rVV10 predicts that SeS (space group P1) (+1.5% biaxial strain in the (010) plane) (remark: doubtful: it relaxed to a cell whose proportions differ from the given one's by over 8%) has a volume per atom of 25.5 Å³ per atom.

HSE06 gives Zr4RhGa intermetallic (space group I422, no. 97) a volume per atom of 19.8 Å³ per atom.

r2SCAN gives VHfMoC3 (space group P-3m1) a volume per atom of 10.5 Å³ per atom.

PBEsol gives ordered AlP0.5Sb0.5 (space group R3m, no. 160) (under 4 GPa) a volume per atom of 23.3 Å³ per atom.

r2SCAN gives Pd3Cu2Ge (palladium copper germanide) (space group Cmmm, no. 65) (under uniaxial strain of -2% in the [010] direction) a volume per atom of 13.6 Å³ per atom.

PET-OMat-S (machine-learned potential) predicts that ordered In0.2Al0.8N (space group Imm2, no. 44) has a volume per atom of 11.6 Å³ per atom.

r2SCAN gives LaPdPt4 intermetallic (space group Cmmm, no. 65) a volume per atom of 18.6 Å³ per atom.

PBEsol predicts that VTiRh6 intermetallic (space group P4/mmm, no. 123) has a volume per atom of 13.5 Å³ per atom.

optPBE-vdW predicts that Li2CdGeS3Se (space group Cm, no. 8) has a volume per atom of 22.5 Å³ per atom.

HSE06 predicts that Ag4Si (silver silicide) (space group Im-3m, no. 229) has a volume per atom of 20.5 Å³ per atom.

PET-OMat-S (machine-learned potential) predicts that Sr2AlAsO6 (space group Fm-3m, no. 225) (under uniaxial strain of -1% in the [111] direction) has a volume per atom of 11.1 Å³ per atom.

r2SCAN predicts that ordered TiAsTe0.25Se0.75 (space group C2, no. 5) has a volume per atom of 18.6 Å³ per atom.

LAK predicts that δ-Pd2Al3 has a volume per atom of 16.4 Å³ per atom.

GAM predicts that BaPdSe (barium palladium selenide) (space group Cmcm, no. 63) has a volume per atom of 28.0 Å³ per atom.

PBEsol gives LaPbSbO6 (space group P312, no. 149) a volume per atom of 14.8 Å³ per atom.

r2SCAN predicts that Rb2KPdCl5F (space group Cm, no. 8) has a volume per atom of 27.4 Å³ per atom.

r2SCAN gives Cu2InBSe4 (space group I-4) a volume per atom of 20.6 Å³ per atom.

WC gives ordered Mg0.5Zn0.5O (space group I4_1/amd, no. 141) ((001) plane strained biaxially by -0.75%) a volume per atom of 9.5 Å³ per atom.

PBEsol gives MgCu2In2S5 (space group Cm) a volume per atom of 21.1 Å³ per atom.

MS1 gives Sc3C2 (scandium carbide) (space group P-3m1, no. 164) (under 15 GPa) a volume per atom of 13.6 Å³ per atom.

r2SCAN+D4 predicts that LaBr2 (space group R3m) (+1.2% biaxial strain in the (0001) plane) has a volume per atom of 34.7 Å³ per atom. Experimentally, unstrained LaBr2 (P63/mmc) has a volume of 33.71 Å³/atom (diffraction).

HSE06 gives In3SbTe2 (space group Immm, no. 71) (under 0.5 GPa) a volume per atom of 28.8 Å³ per atom.

PBEsol gives TiNbC2 (titanium niobium carbide) (space group Pmm2, no. 25) a volume per atom of 11.0 Å³ per atom.

vdW-DF3-opt1 gives TlSiS3 (space group P-31m, no. 162) ((0001) plane strained biaxially by +0.5%) a volume per atom of 22.5 Å³ per atom.

r2SCAN gives CaCu4Tl intermetallic (space group F-43m, no. 216) a volume per atom of 15.7 Å³ per atom.

LDA predicts that ordered Ge0.75Sn0.25Te (space group I-42m, no. 121) has a volume per atom of 28.7 Å³ per atom.

AM05 gives V3In intermetallic (space group Pm-3n, no. 223) a volume per atom of 14.7 Å³ per atom.

vdW-DF3-opt2 predicts that AuMg3Zn2 intermetallic (space group Amm2, no. 38) has a volume per atom of 17.2 Å³ per atom.

LDA gives Mo2PtRh (space group P4/mmm) a volume per atom of 14.4 Å³ per atom.

HSE06 predicts that FrNa2TaO4 (francium sodium tantalum oxide) (space group I-42m, no. 121) has a volume per atom of 18.8 Å³ per atom.

PBEsol predicts that ordered Hg0.8Cd0.2Se0.8Te0.2 (space group Imm2, no. 44) has a volume per atom of 29.8 Å³ per atom.

PBEsol predicts that TiWN2 (titanium tungsten nitride) (space group Pmm2, no. 25) has a volume per atom of 9.7 Å³ per atom.